Calculated properties

At the RPBE+D3 level, the beta-beryllium oxide (001) surface (9.4 Å film) (remark: doubtful: it includes the strain energy of another functional's geometry) shows a surface energy per unit area of 2.48 J m⁻². According to PBE+D3(BJ), the neutral B self-interstitial (B_{i}) in monoclinic Na3BN2 in P2_1/c, monoclinic (24-atom cell) has a net spin magnetization integrated over the cell of 1 Bohr magnetons and a max. atomic spin moment ms of 0.099 Bohr magnetons. At the DFT-LDA level, a (001) film of Li2AgSn2 (about 10 Å thick (on the ordered crystal's own axes), with Cd for the outermost Li) shows a workfunction of 4.58 eV. At the revPBE level, a (111) film of CoSi2 (about 12 Å thick) shows a workfunction of 4.93 eV. According to DFT-LDA, Si substituting for Al in Ta3AlC2 in P63/mmc (1 in 8) has an a-axis length of 3.067 angstrom, a cell parameter along the c axis of 18.89 angstrom, a mean dopant-site bond length (CN = 12) of 2.918 angstrom and a per-atom volume change ΔV/V0 of -0.453 %. According to DFT-LDA, HfTiVN3 in P3m1 (remark: doubtful: it includes the strain energy of another functional's geometry) has a formation energy of -2.11 eV atom⁻¹. At the r²SCAN level, the (010) surface of ZrGeO4 in Cmmm (6.8 Å film) shows a surface energy per unit area of 1.01 J m⁻². According to r²SCAN, orthorhombic HfZrN (hafnium zirconium nitride) in Pmn2_1, orthorhombic has an a-axis length of 3.271 angstrom, a lattice parameter b of 5.450 angstrom and a cell parameter along the c axis of 5.295 angstrom. At the PET-OMat-S (machine-learned potential) level, Cd4SeS2Te in Pm shows a formation energy of -0.56 eV atom⁻¹. According to GGA-PBE, the rock-salt scandium nitride (110) surface in Fm-3m, cubic (9.6 Å film) has a CBM depth below vacuum of 2.93 eV. At the r²SCAN level, the neutral Ga vacancy (VGa) in hexagonal YGa2 intermetallic in P6/mmm, hexagonal (24-atom cell) shows a density of states N(E) averaged over approximately EF ± 0.4 eV of 0.454 states/eV per atom. According to r²SCAN, the (110) surface of Ru2ZnGe in P4/mmm (8.4 Å film) has a density of states N(E) averaged over approximately EF ± 0.2 eV of 1.179 states/eV per atom. According to DFT-LDA, monoclinic Na3HF2 in C2/m, monoclinic has a computed lowest direct band-gap energy E_dir of 4.380 eV. According to GGA-PBE, the β-germanium nitride (0001) surface in P6_3/m, hexagonal (6.2 Å film) has a CBM depth below vacuum of 5.18 eV. Measurements on bulk Cu2O (Pn-3m) find a band gap of 2.2 eV (0 K). According to HSEsol, the cubic cuprous oxide (111) surface in Pn-3m, cubic (4.9 Å film) has a computed lowest direct band-gap energy E_dir of 2.063 eV. According to optB88-vdW, trigonal Hf2SSeTe2 in P3m1, trigonal has a density of states N(E) averaged over approximately EF ± 0.4 eV of 0.183 states/eV per atom. According to GGA-PBE, Br substituting for S (6-fold site) in CuCrS2 in R3m (1 in 14) has a mean dopant-site bond length (CN = 6) of 2.850 angstrom and a per-atom volume change ΔV/V0 of 1.970 %. According to PET-OMat-S (machine-learned potential), hexagonal Mg5Zn intermetallic in P-62m, hexagonal has an atomic volume of 21.0 Å^3/atom. According to DFT-LDA, a (110)-oriented film of lead selenide (about 9 Å thick, with Sn for the outermost Pb) has an E_vac − E_VBM of 5.13 eV. At the r²SCAN+D3(BJ) level, a 2D form of monoclinic Bi3SbTe6 in Cm, monoclinic (3 layers) shows a mean nearest-neighbour distance of 3.056 angstrom, a thickness excluding van der Waals radii of 28.37 angstrom and an average interlayer distance d of 10.44 angstrom. Experiment gives bulk AlSb (zincblende, F-43m) a smallest direct gap of 2.3 eV (0 K, at zone centre). According to r²SCAN, the cubic aluminum antimonide (110) surface in F-43m, cubic (4.4 Å film) has a computed lowest direct band-gap energy E_dir of 1.903 eV. When In (I4/mmm) is measured, the mean surface energy is 0.6 J/m². According to GGA-PBE, the cubic indium (110) surface in Im-3m, cubic (10.5 Å film) (remark: doubtful: it includes the strain energy of another functional's geometry) has a surface energy per unit area of 0.31 J m⁻². At the PBEsol+D3 level, Te-site Br (BrTe) in rhombohedral TlGaSeTe in R3m, rhombohedral (1 in 7) (remark: doubtful: it includes the strain energy of another functional's geometry) shows an energy of substitution of -0.05 eV. According to RPBE, the neutral As vacancy (VAs) in tetragonal ordered AlAs0.5Sb0.5 in P-4m2, tetragonal (32-atom cell, from the pure elements) (remark: doubtful: it includes the strain energy of another functional's geometry) has a formation energy of 3.25 eV. At the r²SCAN level, La2Hf3CN4 in R-3m (remark: doubtful: it includes the strain energy of another functional's geometry) shows a formation energy of -1.72 eV atom⁻¹. Experiment gives CoCl2 (rhombohedral, R-3m) an ordered moment of 3.1 μB (for Co, neutron diffraction). According to revPBE, CoCl2 in I-42d has a max. atomic spin moment ms of 2.278 Bohr magnetons. In experiments on TiCu (P4/nmm), the formation enthalpy is -22.2 kJ/mol (powder, calorimetry). At the PET-OMAD-S (machine-learned potential) level, gamma-TiCu shows a formation energy of -0.16 eV atom⁻¹. At the GGA-PBEsol level, F substituting for O in CaPd3O4 in Pm-3n (1 in 16) shows an energy of substitution of 0.24 eV. At the DFT-LDA level, the (100) surface of ZrVSi2 in Pmn21 (7.3 Å film) shows a density of states N(E) averaged over approximately EF ± 0.2 eV of 0.871 states/eV per atom. As measured, MgO (Fm-3m) has a mean surface energy of 1 J/m² (298 K). According to RPBE+D3, the (110) face of periclase (magnesium oxide) (4.5 Å film) (remark: doubtful: it includes the strain energy of another functional's geometry) has a surface energy per unit area of 2.88 J m⁻². According to GGA-PBE, the orthorhombic ordered Zr0.25Ti0.75O2 (010) surface in Cmmm, orthorhombic (9.8 Å film) has a CBM depth below vacuum of 5.36 eV. According to GGA-PBE, a (110) film of InAs (about 11 Å thick) has an E_vac − E_VBM of 4.57 eV.